Simulation summary

At the HSE06 level, B<sub>2</sub>NP in Pmn2<sub>1</sub>, orthorhombic shows a cell volume per atom of 9 Å3/atom. According to PBEsol, ordered BaSn<sub>0.75</sub>Ge<sub>0.25</sub>O<sub>3</sub> in P1, triclinic has a cell volume per atom of 18 Å3/atom. At the r²SCAN level, InAlPSb in P3m1 shows a cell volume per atom of 27 Å3/atom. At the r²SCAN level, BaCaMg in I4mm shows a cell volume per atom of 42 Å3/atom. At the HISS level, Ti<sub>3</sub>Zr<sub>2</sub>HfN<sub>6</sub> in C2/m, monoclinic shows a cell volume per atom of 10 Å3/atom. According to r2SCAN0+SOC, BaSr2PbSb2O in I4mm has a cell volume per atom of 31 Å3/atom. At the optB86b-vdW level, A15 PtMo<sub>3</sub> shows a cell volume per atom of 15 Å3/atom. In the lab, it shows a volume of 15.50 Å³/atom (diffraction). According to PBEsol, PtTe<sub>5</sub> in P2/m, monoclinic has a cell volume per atom of 28 Å3/atom. According to HSE06, AuCa<sub>2</sub>O<sub>2</sub>Br in R-3m, rhombohedral ((0001) in-plane biaxial strain of -3%) has a cell volume per atom of 19 Å3/atom. According to r2SCAN+D3(BJ)-ATM, GaAuZr in C2/m, monoclinic has a cell volume per atom of 18 Å3/atom. At the r²SCAN level, IrMoZrTi in F-43m, cubic shows a cell volume per atom of 16 Å3/atom. According to PBEsol, Pd<sub>2</sub>LaCaAs<sub>2</sub> in C2/m, monoclinic has a cell volume per atom of 21 Å3/atom.